Calculated properties

* KGdPt6B2 in #191: r2SCAN atomic volume 20 Å³ per atom
* LuMo2Si2 in #139: PBE density ρ 8.14 g cm⁻³, formation energy with respect to competing phases 172 meV atom⁻¹, cohesive energy 5.63 eV per atom, density of states at the Fermi level 0.91 per eV per atom
* Ca4EuO5 in #129: r2SCAN (remark: the magnetic order is undecided) largest atomic magnetic moment 6.59 μB, Js 0.57 T, absolute DOS spin polarization at EF 97 %, energy of the lowest non-ferromagnetic order relative to the ferromagnetic state 0.0 meV per magnetic atom
* BaAl2As2O7 in #155: r2SCAN density ρ 3.83 g cm⁻³, formation energy with respect to competing phases -14 meV atom⁻¹, cohesive energy 5.45 eV per atom
* Mg3MnO4 in R-3m: r2SCAN+U density ρ 4.10 g cm⁻³, formation energy with respect to competing phases 13 meV atom⁻¹
* Cu5Au4O11 in #5: r2SCAN formation energy from the elements -0.4 eV per atom
* FLiBe in #164, start: r²SCAN: GW (G0W0@r2SCAN) calculated band gap Eg 14.0 eV
* Li4Y3Si4 in #71: PBE atomic volume 18 Å³ per atom
* Ba3GeSe in #63: r2SCAN+rVV10 formation energy from the elements -1.2 eV per atom
* Ta3Re2Ni2C3 in #139: r2SCAN calculated band gap Eg 0.0 eV
* La2Fe2O3S2 in #139: PBEsol+DMFT at 600 K magnetic-ion contribution to the states at the poorer edge of that gap 77 %
* LiRu3Si2 in I4/mmm: PBEsol formation energy from the elements -0.5 eV per atom
* ScSbO3 in R-3: r2SCAN+D4 magnetization M 0.0 μB per atom
* Eu3NbO6 in #14: r2SCAN magnetization M 2.0 μB per atom
* Cr3CN in #63, no spin: r2SCAN density ρ 6.96 g cm⁻³, cohesive energy 4.71 eV per atom, density of states at the Fermi level 0.905 per eV per atom
* CsMo3Se3 in #176: PBE calculated band gap Eg 0.0 eV
* KLiTe in P4/nmm: r2SCAN formation energy from the elements -1.3 eV per atom
* vacancy-ordered double perovskite Rb2GeCl6 in #225: PBE magnetization M 0.0 μB per atom
* TlNi4S4 in #65: PBE magnetization M 0.0 μB per atom
* MgB4C2N2 in #64: r2SCAN calculated band gap Eg 2.4 eV
* 4H-zinc sulfide: r2SCAN formation energy from the elements -1.0 eV per atom [experimental value: ZnS (F-43m): formation enthalpy = -206 kJ/mol (298 K, thermochemical tables)]
* magnesium cobalt hydride in #139: r2SCAN magnetization M 0.0 μB per atom
* Mn3Ge in #194: PBE formation energy from the elements -0.1 eV per atom
* orthorhombic BeSiN2 in Pna21: HSE06 calculated minimum direct band gap 6.66 eV
* lithium thioantimonate in #217: r2SCAN formation energy from the elements -0.8 eV per atom
* Li2NiSi3 in P63/mmc: r2SCAN formation energy from the elements -0.3 eV per atom
* SiB2P2 in I-4: r2SCAN density ρ 2.84 g cm⁻³, formation energy with respect to competing phases 106 meV atom⁻¹, cohesive energy 5.05 eV per atom
* RuRhSi in Pnma: r2SCAN atomic volume 13 Å³ per atom
* KNaTa2O6 in #148: r2SCAN shear modulus of elasticity 40 GPa, E 104 GPa
* YRhP in #62: r2SCAN density ρ 7.19 g cm⁻³, formation energy with respect to competing phases 51 meV atom⁻¹, density of states at the Fermi level 0.55 per eV per atom
* RbSc2O3F in #11: r2SCAN+rVV10 formation energy from the elements -3.5 eV per atom
* Ca3B2O4F4 in #5: r2SCAN+rVV10 formation energy from the elements -3.5 eV per atom